Computed values

Crystal, Space group, System, Method, Remark, Result, observed
MoAl4, "Cm, #8", -, BLYP, -, DOS near EF (about ±0.4 eV) 0.355 states/eV per atom, -
Cs2PdH2, I4/mmm, "neutral H vacancy, 25-atom cell, from the pure elements", optPBE-vdW, doubtful: it includes the strain energy of another functional's geometry, defect formation energy 1.41 eV, -
Pd5SnSi, "P4/mmm, #123", "silicon-site aluminum, substitution level 1/4", DFT-PBEsol, -, DOS near EF (about ±0.4 eV) 0.235 states/eV per atom, -
Hf2Zr2Ni3As8, "P-4m2, #115", -, MS2, -, DOS near EF (about ±0.4 eV) 0.393 states/eV per atom, -
LaYSeS, R3m, "(11-20) surface, 8.0 Å film", mBEEF, -, vacuum work function 2.55 eV, -
BaPt4In6 (100) surface, "I-42m, #121", 10.6-Å-thick slab, DFT-PBEsol, -, surface formation energy 1.40 J/m^2, -
TaMo2CN2, "P-6m2, #187", -, DFT-r2SCAN, -, volume per atom 10.4 Å3/atom, -
Ga5AlAs3Sb3, "Pm, #6", "gallium-site iron (site 3 of 5), substitution level 1/10", DFT (LDA), "doubtful: the moment doesn't fit the electron count, so bands are partly filled on this k-mesh", net spin magnetisation per cell 3.221 μ_B; highest spin moment of any atom 2.633 μ_B, -
ScAgGe (10-10) surface, "P-62m, #189", 7.9-Å-thick slab, DFT (LDA), -, theoretical bandgap energy 0.00 eV, -
B-Nb2O5, -, -, DFT-PBEsol, -, effective mass of electrons 1.22 mₑ, "Nb2O5 (α): electron mass = 4 m_e (oxygen-deficient, n-type, Seebeck effect)"
Ba4Au3 (0001) surface, "R-3m, #166", 9.1-Å-thick slab, PET-OMat-S (machine-learned potential), -, surface formation energy 0.19 J/m^2, -
Ba4Ag3Cu, Pmm2, "neutral Ag-on-Cu antisite, 32-atom cell, from the pure elements", DFT-PBEsol, -, defect formation energy -0.58 eV, -
Cd2HgSe3, I-4m2, "Cl substituting for Se (next to 4 Cd), 1 in 15", vdW-DF-cx, doubtful: it includes the strain energy of another functional's geometry, substitutional energy -0.09 eV, -
RhPS, "P213, #198", -, DFT-HSE06, -, ρ_calc 6.209 g/cm^3; mean NN distance 2.201 Å; lattice parameter a 5.620 Å; mean nearest-neighbour (NN) distance of sulfur for a coordination number of 4 2.324 Å, "RhPS (pyrite type): density = 6.14 g/cm³ (298 K, X-ray density)"
Ir3Cu2 (0001) surface, "R-3m, #166", 10.7-Å-thick slab, MACE-MPA-0 (machine-learned potential), -, surface formation energy 2.06 J/m^2, -
MnFe4Co (11-20) surface, "P3m1, #156", 7.3-Å-thick slab, DFT-PBEsol, doubtful, vacuum work function 4.21 eV, -
LaPt2Ge, "Pnma, #62", -, DFT-PBEsol, -, elastic Debye temperature θD 209.5 K, -
Sc6ZrS8, "Fm-3m, #225", "neutral interstitial nitrogen, 30-site supercell", r2SCAN+SOC, -, DOS near EF (about ±0.4 eV) 0.420 states/eV per atom, -
hexagonal GaS, -, "gallium-site cadmium, substitution level 1/16", r2SCAN+D3(BJ)-ATM, "doubtful: the moment doesn't fit the electron count, so bands are partly filled on this k-mesh", theoretical widest band gap in the vicinity of the Fermi level 1.544 eV; theoretical E_LUMO − E_HOMO 0.000 eV, "undoped GaS (layered hexagonal, P63/mmc): band gap = 2.52 eV (photoconductivity spectroscopy)"
Pt10InGa5, "P2/m, #10", -, PET-OMat-S (machine-learned potential), -, volume per atom 15.8 Å3/atom, -
Ga6Te4SeS, -, "neutral S-on-Te antisite (site 4 of 4) in a sheet, 60-atom cell, from the pure elements", SevenNet-0 (machine-learned potential), -, defect formation energy -0.44 eV, -
TaWMo4Al2, R-3m, "(11-20) surface, 4.4 Å film", DFT-HSE06, -, theoretical bandgap energy 0.00 eV, -
Sc6IrO12, "R-3, #148", -, HISS, -, mh* (harmonic average over directions) 2.209 mₑ; highest spin moment of any atom 1.565 μ_B, -
fcc Fe, Fm-3m, "Au substituting for Fe, 1 in 27", LDA (VWN), -, DOS near EF (about ±0.4 eV) 1.425 states/eV per atom; spin polarization near EF -41.16 %; net spin magnetisation per cell 67.35 μ_B; highest spin moment of any atom 2.614 μ_B, -